First-principles data

C8H7BrO2 (P-1, triclinic), biaxially strained by +2% in the (001) plane by DFT-LDA -> calculated band gap 2.34 eV
CdZnFr2As2 (P-6m2, hexagonal), biaxially strained by +0.5% in the (0001) plane by HSEsol+SOC (remark: doubtful: so small a gap may close between the k-points) -> calculated band gap 0.05 eV
β-InSe, +3.38% shear deformation between [11-20] and [1-100] by HSE06+D3 -> calculated band gap 1.26 eV [measured: unstrained InSe (P63/mmc): band gap 1.34 eV (single crystal, 17 K, optical absorption edge)]
Nb6TaZr (Amm2, orthorhombic), +3.6% shear deformation between [001] and [010] by HSE06 hybrid DFT -> calculated band gap 0.00 eV